Computed values

[PBE] face-centered cubic Au: mean atomic volume = 18 Å³ per atom [measured: volume 16.96 Å³/atom (diffraction)]
[PBE] Zr3Ge3N8 (space group R-3m): mean atomic volume = 12 Å³ per atom
[PBEsol] hexagonal WC (space group P-6m2), +1% biaxial strain in the (0001) plane: mean atomic volume = 10 Å³ per atom [measured: unstrained WC (P-6m2): volume 10.32 Å³/atom (diffraction)]
[SevenNet-0+D3(BJ) (machine-learned potential)] AuBiCl4 (space group Cmmm), at 6 GPa: mean atomic volume = 25 Å³ per atom
[r2SCAN] TiTa3Mo4 (space group Cmm2): mean atomic volume = 17 Å³ per atom
[PBEsol] Cd5In3 (space group P3m1): mean atomic volume = 23 Å³ per atom
[r2SCAN] ZrNbSi2 (space group Immm): mean atomic volume = 17 Å³ per atom
[r2SCAN] ZrTiO4 (space group P21/m), at 6 GPa: mean atomic volume = 11 Å³ per atom